compound & space group & system & method & remark & result & lab value \\
\hline
NbFeSe3 & P21/m, No. 11 & - & r2SCAN+rVV10 & - & net magnetization 0.00 μB per atom & - \\
ZrMn4Cu3O12 & Im-3, No. 204 & - & r²SCAN & - & density ρ 6.08 g/cc; energy above the lowest-energy combination of other phases 59 meV/atom; cohesive energy (E_coh) 5.09 eV/atom; density of states at the Fermi energy 0.21 per eV per atom & - \\
PbTl3F5 & P4/nmm, No. 129 & - & HSE & - & theoretical minimum direct energy gap 3.78 eV & - \\
Ga13Sc5 & Cmmm, No. 65 & - & r²SCAN & - & ΔHf -0.54 eV/atom & - \\
CoSr2SbO6 & P-1, No. 2 & - & r2SCAN+rVV10 & - & theoretical minimum direct energy gap 0.92 eV & - \\
VO2 & Fd-3m & - & GGA-PBE & - & density ρ 2.00 g/cc; energy above the lowest-energy combination of other phases -18 meV/atom; cohesive energy (E_coh) 6.24 eV/atom; density of states at the Fermi energy 0.46 per eV per atom & VO2 (P21/c): density = 4.65 g/cm³ (specific gravity), cohesive energy = 5.96 eV per atom (heats of formation) \\
CuNa3SeCl2 & P4/nmm, No. 129 & - & HSE & - & theoretical minimum direct energy gap 1.85 eV & - \\
Sn2CrBa3O9 & C2/m, No. 12 & - & r2SCAN+U & - & maximum local magnetic moment 1.74 Bohr magnetons; saturation magnetisation μ_0M_s 0.00 T; energy of the lowest non-ferromagnetic order relative to the ferromagnetic state -1 meV per magnetic atom & - \\
MgNi2Ga & Fm-3m & - & r²SCAN & - & net magnetization 0.00 μB per atom & - \\
Pd3KBr7 & R3, No. 146 & - & r2SCAN+rVV10 & - & net magnetization 0.00 μB per atom & - \\
Y2Se3 & Fddd & - & r²SCAN & - & density ρ 4.73 g/cc; energy above the lowest-energy combination of other phases -102 meV/atom; cohesive energy (E_coh) 5.36 eV/atom & density = 5.13 g/cm³ \\
NiCsO2 & C2/m, No. 12 & - & PBE+U & - & ε∞ 3.71; lowest optical phonon frequency ω_opt(Γ) 49 1/cm; highest Γ-point phonon frequency including LO–TO splitting 705 1/cm & - \\
SnAg2RaTe4 & C2221, No. 20 & - & r2SCAN+rVV10 & - & density ρ 6.40 g/cc; energy above the lowest-energy combination of other phases 26 meV/atom; cohesive energy (E_coh) 3.30 eV/atom & - \\
ordered TlBr0.5Cl0.5 & Fm-3m, No. 225 & - & r2SCAN+rVV10 & - & theoretical electronic band gap 2.21 eV & - \\
C6Cl6 (hexachlorobenzene) & P-1, No. 2 & - & r2SCAN+rVV10 & - & density ρ 2.19 g/cc; energy above the lowest-energy combination of other phases 71 meV/atom; cohesive energy (E_coh) 4.64 eV/atom & - \\
VNiOF5 & P-1, No. 2 & - & r2SCAN+U+rVV10 & - & density ρ 4.01 g/cc; energy above the lowest-energy combination of other phases -10 meV/atom & - \\
Cd3LiKS4 & R3m, No. 160 & - & DD-RSH-CAM with spin-orbit coupling & - & theoretical bandgap difference (lowest direct − fundamental, DD-RSH-CAM) 0.00 eV & - \\
POCl7 & Cm, No. 8 & - & r2SCAN+D4 & - & mean atomic volume 29.1 A^3/atom & - \\
V2FeNiLiO8 & P-1, No. 2 & - & r²SCAN & - & theoretical electronic band gap 1.41 eV & - \\
Ga3Ir2NiTh3 & P-62m, No. 189 & - & r²SCAN & - & ΔHf -0.88 eV/atom & - \\
MgWO4 & Cmcm & - & HSE & - & theoretical electronic band gap 6.33 eV & MgWO4 (wolframite, monoclinic, P2/c): band gap = 4.06 eV \\
Ir4Co7Mn5Zr4 & I-4, No. 82 & - & r²SCAN & - & density ρ 10.34 g/cc; cohesive energy (E_coh) 5.43 eV/atom; density of states at the Fermi energy 0.28 per eV per atom & - \\
Co2YSi & R-3m, No. 166 & - & GGA-PBE & - & B0 110 GPa & - \\
InPb2F7 & Cm, No. 8 & - & r2SCAN+rVV10 & - & mean atomic volume 14.8 A^3/atom & - \\
half-Heusler SnInLi & - & - & HSE & - & theoretical minimum direct energy gap 0.23 eV & - \\
CaHg3 & Pm-3m & no spin & r²SCAN & - & density ρ 10.66 g/cc; density of states at the Fermi energy 0.48 per eV per atom & - \\
BeNi3Fe2 & P4/mmm, No. 123 & - & r²SCAN & the magnetic order is undecided & net magnetization 1.17 μB per atom & - \\
cubic perovskite UKO3 & - & - & HSE & - & maximum local magnetic moment 0.90 Bohr magnetons; saturation magnetisation μ_0M_s 0.00 T; energy of the lowest non-ferromagnetic order relative to the ferromagnetic state -7 meV per magnetic atom & ordered moment = 0.2 μB (for U, low-temperature neutron powder diffraction) \\
Cs2Sn2Se2S3 & C2/c & - & HSE & - & theoretical electronic band gap 2.12 eV & - \\
Pd3PuB2 & P6/mmm, No. 191 & - & GGA-PBE & - & density ρ 11.39 g/cc; energy above the lowest-energy combination of other phases 218 meV/atom; cohesive energy (E_coh) 4.76 eV/atom; density of states at the Fermi energy 1.00 per eV per atom & - \\
CsCo2Te2 & Cmmm & double counting: fixed, kelvin: 600 & PBEsol+DMFT at 600 K with a fixed double counting, paramagnetic & - & theoretical paramagnetic-phase band gap from dynamical mean-field theory 0.0 eV; DMFT mass enhancement 3.6; DMFT Sommerfeld coefficient per mole of formula units 60.5 mJ/(mol K²); largest persistent on-site moment along one axis in the paramagnetic DMFT solution 1.4 Bohr magnetons; maximum root-mean-square z component of the instantaneous local moment in DMFT 1.82 Bohr magnetons & - \\
AgMg3 & Pm-3n, No. 223 & - & r²SCAN & - & net magnetization 0.00 μB per atom & - \\